{"compound": "MgAl₂O₄ spinel", "method": "MS2", "longitudinal elastic wave velocity [km/s]": 9.74, "transverse sound velocity vt [km/s]": 5.41, "characteristic Debye temperature Θ [K]": 837, "measured": "longitudinal speed of sound = 9.93 km/s (spinel, isotropic polycrystalline average), transverse speed of sound = 5.68 km/s (spinel, mean value for mineral), Debye temperature = 860 K"}
{"compound": "hcp Hf", "space_group": "P63/mmc", "method": "SCAN", "cell parameter a [Å]": 3.158, "lattice parameter c [Å]": 4.979, "measured": "a = 3.195, c = 5.051 Å (α, hcp)"}
{"compound": "wurtz-stannite Cu₂MgSiS₄", "method": "rVV10", "formation energy [eV atom⁻¹]": -0.76}
{"compound": "chalcopyrite MgSiP2", "space_group": "I-42d", "system": "on the r2SCAN structure", "method": "r2SCAN with independent particles and HSE06's gap, where absorption reaches 1 per μm", "calculated optical gap [eV]": 2.84, "measured": "band gap = 2.03 eV (chalcopyrite)"}
{"compound": "SrCd₂Sb₂", "space_group": "P3̄m1, trigonal", "system": "r2SCAN+rVV10 optimized structure", "method": "PBE0", "calculated energy band gap [eV]": 1.21}
{"compound": "Cs", "space_group": "Fm-3m", "method": "RPBE", "V/N [Å³/atom]": 132.2, "measured": "Cs (Im-3m): volume = 111.66 Å³/atom (78 K, diffraction)"}
{"compound": "ferroelectric NaNO₂", "method": "r2SCAN, harmonic", "highest zone-center phonon frequency with LO-TO splitting [cm^-1]": 1385}
{"compound": "CsMnBr₃", "space_group": "P6₃/mmc, hexagonal", "method": "SCAN", "Mn spin moment [μ_B]": 4.47, "measured": "ordered moment = 3.3 μB (for Mn, neutron diffraction)"}
{"compound": "orpiment (As₂S₃)", "space_group": "P2₁/c, monoclinic", "method": "r2SCAN+D3", "cell parameter a [Å]": 4.292, "b [Å]": 9.631, "lattice parameter c [Å]": 12.181, "crystallographic angle β [degrees]": 110.14, "measured": "a = 4.263, b = 9.606, c = 12.184 Å (monoclinic alpha (orpiment), 300 K, P21/c setting, synchrotron powder XRD, on the paper's own axes)"}
{"compound": "K₂Mg(CO₃)₂", "space_group": "R3̄m, rhombohedral", "method": "BLYP", "bulk modulus B [GPa]": 46, "measured": "bulk modulus = 57 GPa (single crystal, synchrotron single-crystal XRD in a diamond-anvil cell)"}
{"compound": "Cs₂PdSe₈", "space_group": "I4₁/acd, tetragonal", "method": "BLYP", "V/N [Å³/atom]": 41.5}
{"compound": "rock salt CaS", "method": "RPBE", "remark": "without LO-TO splitting", "highest optical phonon frequency at Γ [cm^-1]": 199, "measured": "highest zone-centre phonon = 229 cm⁻¹ (single crystal, infrared reflection)"}
{"compound": "erbium aluminum garnet (Er₃Al₅O₁₂)", "method": "DFT (r2SCAN)", "remark": "4f levels left out", "calculated smallest direct band-gap energy Eg,dir [eV]": 5.33}
{"compound": "rock salt YbTe", "method": "vdW-DF2", "νTO(Γ) [cm^-1]": 92.9, "measured": "zone-centre TO phonon = 98 cm⁻¹ (IR)"}
{"compound": "CaZn₂", "space_group": "Imma, orthorhombic", "method": "B3LYP", "cell parameter a [Å]": 4.657, "b [Å]": 7.483, "lattice parameter c [Å]": 7.669, "measured": "a = 4.591, b = 7.337, c = 7.667 Å (on the paper's own axes)"}
{"compound": "GdRh₂Si₂", "space_group": "I4/mmm, tetragonal", "method": "DFT (PBE)", "remark": "in its own antiferromagnetic order", "net spin moment [μB/atom]": 0.00}
{"compound": "HfRh", "space_group": "Pm3̄m, cubic", "method": "MS2", "V/N [Å³/atom]": 16.8, "measured": "volume = 16.80 Å³/atom (diffraction)"}
{"compound": "β-K₂CrO₄", "method": "RPBE", "remark": "it relaxed far from the starting structure; the highest polar mode's", "νTO(Γ) [cm^-1]": 907}
{"compound": "GaBr3", "space_group": "P21/c", "method": "r2SCANh", "calculated energy band gap [eV]": 4.61}
{"compound": "orthorhombic CaSnO₃", "method": "revPBE+D3", "shear modulus of a randomly oriented polycrystal [GPa]": 80.0, "isotropic Young's modulus [GPa]": 203, "Poisson's ratio of a randomly oriented polycrystal": 0.270, "C11 [GPa]": 274, "C12 [GPa]": 89.5, "C13 [GPa]": 107, "measured": "shear modulus = 89.3 GPa (powder, ultrasonic interferometry)"}
{"compound": "Pt₂B", "space_group": "P6₃/mmc, hexagonal", "method": "PET-OMat (a learned potential that was trained on PBE), at its own relaxed structure and not DFT's", "V/N [Å³/atom]": 13.0}
{"compound": "ZnSeO3", "space_group": "Pbca", "method": "PET-OMat (a learned potential that was trained on PBE), at its own relaxed structure and not DFT's", "V/N [Å³/atom]": 14.3, "measured": "volume = 13.40 Å³/atom (diffraction)"}
{"compound": "wurtzite BeO", "method": "HSE06+D3", "calculated energy band gap [eV]": 9.89, "measured": "band gap = 10.6 eV (wurtzite)"}
{"compound": "Li₂ZrF₆", "space_group": "P3̄1m, trigonal", "method": "vdW-DF2", "cell parameter a [Å]": 5.048, "lattice parameter c [Å]": 4.726, "measured": "a = 4.98, c = 4.66 Å"}
{"compound": "vacancy-ordered double perovskite Rb₂SnBr₆", "space_group": "Fm3̄m, cubic", "method": "PBE0", "calculated smallest direct band-gap energy Eg,dir [eV]": 3.25}
{"compound": "BaTm₂ZnO₅", "space_group": "Pnma, orthorhombic", "method": "B3LYP", "cell parameter a [Å]": 12.294, "b [Å]": 5.694, "lattice parameter c [Å]": 7.074, "measured": "a = 12.255, b = 5.678, c = 7.019 Å (diffraction, on the paper's own axes)"}
{"compound": "filled skutterudite PrRu₄P₁₂", "method": "r2SCAN+D4", "formation energy [eV atom⁻¹]": -0.78}
{"compound": "Cs₂CdGe₃Se₈", "space_group": "P2₁2₁2₁, orthorhombic", "method": "r2SCAN+rVV10", "formation energy [eV atom⁻¹]": -0.75}
{"compound": "rutile ZnF2", "space_group": "P42/mnm", "method": "PBE+D3", "calculated energy band gap [eV]": 3.53, "measured": "band gap = 7.0 eV"}
{"compound": "YAu₂", "space_group": "I4/mmm, tetragonal", "method": "BLYP", "cell parameter a [Å]": 3.849, "lattice parameter c [Å]": 9.181, "measured": "a = 3.691, c = 8.959 Å (MoSi2 type)"}
{"compound": "bixbyite Dy₂O₃", "method": "vdW-DF3-opt2", "remark": "4f levels left out", "calculated smallest direct band-gap energy Eg,dir [eV]": 3.90, "measured": "band gap = 5.0 eV"}
{"compound": "wurtzite CdS", "method": "revPBE+D3", "formation energy [eV atom⁻¹]": -0.62, "measured": "formation enthalpy = -162 kJ/mol (α (hexagonal), 298 K)"}